Benchmark for CsNdS2 (P63/mmc)

Lattice constant a: calculated: DFT-PBEsol 4.16 Å | lab: 4.205 Å
Lattice constant c: calculated: DFT-PBEsol 15.79 Å | lab: 16.043 Å